Simulation summary

When ilmenite-type zinc metagermanate is calculated with rigid-ion Morse (force field), the volume per atom is 9.7 Å3/atom. Experimentally, FeCo (Pm-3m) has a volume of 11.66 Å³/atom (diffraction). When B2 FeCo is calculated with r2SCAN, the volume per atom is 11.5 Å3/atom. When Ti2Al3C4 [P63/mmc] is calculated with r2SCAN, the formation energy from the elements is -0.57 eV atom⁻¹. We ran PBEsol on Li3Mg5 [P3m1, No. 156] and found that its formation energy from the elements is -0.02 eV atom⁻¹. When AgInCuSn [Pmn21, No. 31] (+3.6% shear strain between [100] and [010]) is calculated with LDA, the mean density of states in a window of roughly ±0.2 eV centred on EF is 0.347 states/eV per atom, the strain energy is 2.732 meV atom⁻¹ and the τ is 1.124 GPa. We ran r2SCAN on Ba2TiSnO6 [P4/mmm, No. 123] (+1% biaxial strain in the (001) plane) and found that its volume per atom is 13.7 Å3/atom. When InGaY2N4 [P-42m, No. 111] is calculated with PBE, the C13 is 102.3 GPa, the C33 is 147.2 GPa and the C44 is 40.90 GPa. We ran PBEsol on CsNaSe [F-43m, No. 216] and found that its CBM effective mass is 0.29 m_0. When HfSSe [P3m1, No. 156] is calculated with rev-vdW-DF2, the volume per atom is 23.4 Å3/atom. When Pb2SeTe [P4/mmm, No. 123] is calculated with r2SCAN, the density is 7.976 g cm⁻³, the mean nearest-neighbour (NN) spacing is 3.185 Å, the lattice parameter a is 4.504 Å, the c is 6.372 Å and the average distance from the Pb site to its 6 nearest neighbors is 3.185 Å. We ran HSE06 on a 2D sheet of germanium(II) sulfide (on the lattice of GeSe) and found that its calculated Eg (direct) is 2.426 eV. When GeSiCSn [R3m, No. 160] (+1.5% shear strain between [1-100] and [11-20]) is calculated with PBE, the mean density of states in a window of roughly ±0.2 eV centred on EF is 0.032 states/eV per atom, the strain energy is 0.910 meV atom⁻¹ and the τ is 1.015 GPa. We ran PET-OMat-S (machine-learned potential) on WMoO6 [Pmma, No. 51] and found that its min. optical phonon freq. at Γ (imag. as negative) is -277.2 cm^-1. We ran PET-MAD-S 1.6 (machine-learned potential) on In6N2As3Sb [P3m1, No. 156] and found that its C44 is 22.95 GPa, its Poisson's ratio (Voigt–Reuss–Hill average) is 0.330, its empirical Vickers hardness estimate is 3.746 GPa, its polycrystalline longitudinal elastic wave velocity vl is 4.047 km/s, its polycrystalline shear wave velocity is 2.037 km/s and its Debye temperature from elastic constants is 233.8 K. We ran WC on RuCo3Si4 [R3, No. 146] (remark: doubtful: differences from other cells or methods may come from unequal k-meshes, smearings or other settings) and found that its mean density of states in a window of roughly ±0.2 eV centred on EF is 0.644 states/eV per atom, its DOS spin polarization near EF is -27.86 % and its largest local spin magnetic moment μ_spin is 0.211 μ_B. When Ca3SSe2 [P3m1, No. 156] is calculated with PBE, the hole eff. mass (directional harmonic avg.) is 0.681 m_0, the G_VRH is 30.12 GPa, the modulus of elasticity (Hill average) is 75.15 GPa and the total energy with respect to the P-6m2 configuration with 38% unlike-atom pairs is -5.025 meV atom⁻¹. When unstrained H2NiO2 (beta, brucite type, P-3m1) is measured, the ordered moment is 2 μB (powder, for Ni, neutron diffraction). When H2NiO2 [P-3m1, No. 164] (-0.75% biaxial strain in the (0001) plane) is calculated with rev-vdW-DF2, the largest local spin magnetic moment μ_spin is 1.586 μ_B, the strain energy is 0.754 meV atom⁻¹ and the mean in-plane normal stress in the tension-positive convention is -1.661 GPa. We ran PBE on HfMnAl [Amm2, No. 38] and found that its volume per atom is 15.9 Å3/atom. We ran PBE on Hf2Zr3O10 [I4/mmm, No. 139] (+2.25% biaxial strain in the (001) plane, other dimensions held) and found that its calculated VBM–CBM gap is 3.07 eV. When MoW3S6Se2 [Cm] (+1.6% uniaxial strain along [001], other dimensions held) is calculated with r2SCAN, the calculated VBM–CBM gap is 0.90 eV. When unstrained ZrO2 (phase not stated) is measured, the band gap is 5.6 eV (nominal reported gap). We ran HSE06@PBE on ferroelectric orthorhombic zirconium(IV) oxide (+1.5% uniaxial strain along [010]) and found that its calculated VBM–CBM gap is 5.77 eV. Measurements on InP (F-43m) find a shear modulus of 33 GPa and a Young's modulus of 89 GPa. We ran PET-OMat-S (machine-learned potential) on rocksalt indium monophosphide and found that its G_VRH is 34.78 GPa, its modulus of elasticity (Hill average) is 89.47 GPa and its E − EWZ is 247.9 meV atom⁻¹. We ran LDA on Ruddlesden-Popper Sr2ZrO4 [I4/mmm, No. 139] (-0.8% uniaxial strain along [001]) and found that its volume per atom is 14.8 Å3/atom. When CdSn3O4 [Pm-3m, No. 221] is calculated with PET-OMat-S (machine-learned potential), the G_VRH is 31.25 GPa, the modulus of elasticity (Hill average) is 84.03 GPa, the C11 is 140.1 GPa, the C12 is 64.89 GPa, the C44 is 27.62 GPa and the Poisson's ratio (Voigt–Reuss–Hill average) is 0.344. As measured, CoPt (CuAu type, P4/mmm) at ambient pressure has a saturation moment per atom of 1 μB (0 K, ordered state). When CoPt [Pm-3m, No. 221] (at 6 GPa) is calculated with r2SCAN, the magnetic moment is 1.23 μB/atom. When BaTiO3 (Pm-3m) is measured, the volume is 13.61 Å³/atom (diffraction). We ran PET-OMat-S (machine-learned potential) on cubic barium metatitanate and found that its volume per atom is 13.1 Å3/atom. When Ga3N2As [P3m1] is calculated with MACE-MPA-0 (machine-learned potential), the volume per atom is 15.0 Å3/atom. Experiment gives unstrained HfO2 (monoclinic, P21/c) a smallest direct gap of 5.61 eV (powder, 300 K, diffuse reflectance). When t-hafnium(IV) oxide (-1% uniaxial strain along [001]) is calculated with RPBE, the calculated Eg (direct) is 4.904 eV. We ran PBE on CaNi4O8 [R-3m, No. 166] (-1.2% biaxial strain in the (0001) plane) and found that its magnetic moment is 0.14 μB/atom. We ran PBEsol+D3 on In8Se5S3 [P3m1, No. 156] (remark: doubtful: the gap is so narrow that the bands may be inverted) and found that its CBM effective mass is 0.07 m_0. In experiments on AlSb (F-43m), the highest zone-centre phonon is 319 cm⁻¹ (infrared reststrahlen reflectivity). We ran PBEsol on wurtzite AlSb [P63mc] (remark: without LO-TO splitting) and found that its highest-frequency Γ mode without LO–TO splitting is 319 cm^-1. We ran PBEsol on CoNi2Ag3 [Cm, No. 8] and found that its average distance from the Ag site to its 14 nearest neighbors is 2.808 Å.